At the r2SCAN level, Fe2YB2C in I4/mmm shows a largest spin moment within a sphere of 2.37 μB. At the r2SCAN level, Rh4FeMg3 in Pmmm shows a largest spin moment within a sphere of 3.43 μB. According to r2SCAN, InPd2Ce in P6_3/mmc has a largest spin moment within a sphere of 0.95 μB and a best other order less best altermagnet of -0.7 meV per magnetic atom. In the lab, it shows an ordered moment of 0.11 μB (for Ce, In NMR and NQR in the antiferromagnetic state). At the r2SCAN level, Pu in P6_3/mmc shows a largest spin moment within a sphere of 5.05 μB. At the r²SCAN+rVV10 level, NpNa2I6 in R-3 shows a largest spin moment within a sphere of 3.16 μB. At the r²SCAN+rVV10 level, Ce3CaCs3S8 in R-3m shows a largest spin moment within a sphere of 0.39 μB. According to r²SCAN+U, ZnMnF4 in Cc has a largest spin moment within a sphere of 4.24 μB, a mean spin splitting in the top 1 eV of filled states of 0.072 eV, a mean spin splitting in the bottom 1 eV of empty states of 0.015 eV and a best other order less best altermagnet of -0.1 meV per magnetic atom. According to r2SCAN, TaCrAl in Imma has a largest spin moment within a sphere of 2.22 μB and a best other order less best altermagnet of -95 meV per magnetic atom.